HSE06 gives tetragonal Cu₈SnGe in P422 ([110] axis strained uniaxially by -0.5%) a theoretical band gap of 0.00 eV.

r2SCAN predicts that alpha-UH₂O₄ has a lattice constant a of 4.231 Å, a lattice constant b of 10.31 Å, a lattice constant c of 6.898 Å, a density of 6.711 g/cm³ and a mean distance to the nearest neighbour of 1.323 Å. When it is measured, a = 4.242, b = 10.302, c = 6.868 Å (single crystal, single-crystal X-ray diffraction, on the paper's own axes) and the density is 6.73 g/cm³ (α).